DFT results

compound; space group; functional; volume [Å³ per atom]; measured
Co1 Ni2 Si6; Immm; DFT (PBE); 13.1; -
C5 Si6 Sn1; P31m; SevenNet-l3i5 (machine-learned potential); 13.0; -
Ag1 Ti3; Pm-3m; SevenNet-l3i5 (machine-learned potential); 17.2; Ag1 Ti3 (P4/mmm): volume 17.31 Å³/atom (diffraction)
PtBiTe; P213; PET-MAD-S 1.6 (machine-learned potential); 25.4; -